DFT results

1. TiTaMoAl in P4mm, No. 99: DFT (PBEsol) volume per atom 16 A^3/atom
2. scheelite-type RbO4I: DFT (r2SCAN) volume per atom 19 A^3/atom [measured: volume = 19.04 Å³/atom (diffraction)]
3. Li2Cu2In8AsP3S8 in Pm, No. 6: DFT (PBEsol) volume per atom 23 A^3/atom
4. Ta2IrAl3 in P6_3/mmc, No. 194: PET-OMat-S (machine-learned potential) volume per atom 15 A^3/atom